{"compound": "Fe₃Ni₅ (11-20) surface", "space_group": "R3m", "system": "6.2 Å film", "method": "N12", "theoretical electronic band gap [eV]": 0.00}
{"compound": "BaSrPt2Sn6", "space_group": "Amm2", "method": "HSE06", "theoretical electronic band gap [eV]": 0.00}
{"compound": "Lu₂Zr₂O₇ (110) surface", "space_group": "C2/m", "system": "5.4 Å film", "method": "r2SCAN+rVV10", "theoretical electronic band gap [eV]": 3.75}
{"compound": "Mg₄Pt₄Zn₃In", "space_group": "P-43m", "method": "HSE06", "theoretical electronic band gap [eV]": 0.00}
{"compound": "Mg₂NF", "space_group": "Fd-3m", "method": "PBEsol", "theoretical electronic band gap [eV]": 0.78}
{"compound": "Ir₂Rh (110) surface", "space_group": "I4/mmm", "system": "9.5 Å film", "method": "PBEsol", "theoretical electronic band gap [eV]": 0.00}
{"compound": "Sr₂IrNiO₆ (100) surface", "space_group": "I4/m", "system": "5.5 Å film", "method": "HSE06", "theoretical electronic band gap [eV]": 1.16}
{"compound": "TaW₂ (001) surface", "space_group": "C2/m", "system": "6.1 Å film", "method": "N12", "theoretical electronic band gap [eV]": 0.00}
{"compound": "AgIn₂SbTe₂", "space_group": "I-4m2", "method": "HSE06", "theoretical electronic band gap [eV]": 0.46}
{"compound": "MoPt₃Ni₃ (0001) surface", "space_group": "P6₃/m", "system": "4.3 Å film", "method": "r²SCAN", "theoretical electronic band gap [eV]": 0.00}
{"compound": "K₂HfH₄F₂", "space_group": "Amm2", "method": "GW (G0W0@HSE06)", "theoretical electronic band gap [eV]": 6.42}
{"compound": "RbLiZnTeS", "space_group": "C222₁", "method": "LMBJ", "theoretical electronic band gap [eV]": 3.27}
{"compound": "ZrNi₂Cu (100) surface", "space_group": "I4/mmm", "system": "3.8 Å film", "method": "HSE03+SOC", "theoretical electronic band gap [eV]": 0.00}
{"compound": "InCu₃O₂ (110) surface", "space_group": "Cmce", "system": "11.4 Å film", "method": "r2SCAN+rVV10", "theoretical electronic band gap [eV]": 0.35}
{"compound": "CrCoPt₂", "space_group": "P4/mmm", "method": "HSE06", "theoretical electronic band gap [eV]": 0.00}
{"compound": "Sn₂Ge₅Se₅Te₂", "space_group": "Imm2", "method": "PBEsol", "theoretical electronic band gap [eV]": 0.00}
{"compound": "titanium nitride", "method": "PBEsol+SOC", "theoretical electronic band gap [eV]": 0.00, "experiment": "band gap = 0 eV (rock-salt (B1), a metal, no gap)"}
{"compound": "LiErS₂ (11-20) surface", "space_group": "R-3m", "system": "3.9 Å film", "method": "HSE06", "theoretical electronic band gap [eV]": 4.05}
{"compound": "La₅As₄Bi", "space_group": "R-3m", "method": "HSE06", "theoretical electronic band gap [eV]": 0.00}
{"compound": "Fe5Pt2Pd2Ni", "space_group": "P4mm", "system": "(110) surface, 7.5 Å film", "method": "r²SCAN", "theoretical electronic band gap [eV]": 0.00}
{"compound": "Ta₂NbO₆ (101) surface", "space_group": "P4₂/mnm", "system": "8.6 Å film", "method": "HSE06", "theoretical electronic band gap [eV]": 0.71}
{"compound": "NbMo", "space_group": "Fd-3m", "system": "(111) surface, 11.1 Å film", "method": "r²SCAN", "theoretical electronic band gap [eV]": 0.00}
{"compound": "KGdS₂ (11-20) surface", "space_group": "R-3m", "system": "8.1 Å film", "method": "PBEsol", "theoretical electronic band gap [eV]": 1.65, "experiment": "KGdS2 (R-3m): band gap = 3.76 eV (doped, band edge in photoluminescence excitation)"}
{"compound": "MgAg₂SiSSe₃ (010) surface", "space_group": "Cm", "system": "12.2 Å film", "method": "HSE06", "theoretical electronic band gap [eV]": 2.33}
{"compound": "Ti₂WCo", "space_group": "Cmmm", "method": "HSE06", "theoretical electronic band gap [eV]": 0.00}
{"compound": "silver aluminum sulfide (11-20) surface", "space_group": "R-3m", "system": "12.3 Å film", "method": "vdW-DF2", "theoretical electronic band gap [eV]": 1.67, "experiment": "bulk AgAlS2 (chalcopyrite, I-42d): band gap = 3.13 eV"}
{"compound": "RuTlTeO6", "space_group": "P312", "system": "(11-20) surface, 7.9 Å film", "method": "mTASK", "theoretical electronic band gap [eV]": 0.00}
{"compound": "WCoPt2", "space_group": "I4/mmm", "system": "(100) surface, 7.5 Å film", "method": "r2SCAN+rVV10", "theoretical electronic band gap [eV]": 0.00}
{"compound": "Pb₄SnSe₅ (100) surface", "space_group": "C2/m", "system": "12.4 Å film", "method": "N12", "theoretical electronic band gap [eV]": 0.83}
{"compound": "WCo2Pt", "space_group": "I-4m2", "system": "(100) surface, 7.3 Å film", "method": "LDA", "theoretical electronic band gap [eV]": 0.00}
{"compound": "WRu2", "space_group": "I41/amd", "system": "(001) surface, 17.6 Å film", "method": "r2SCAN+rVV10", "theoretical electronic band gap [eV]": 0.00}
{"compound": "Ti₅Ru (10-10) surface", "space_group": "P6₃/mmc", "system": "14.1 Å film", "method": "HSE06", "theoretical electronic band gap [eV]": 0.00}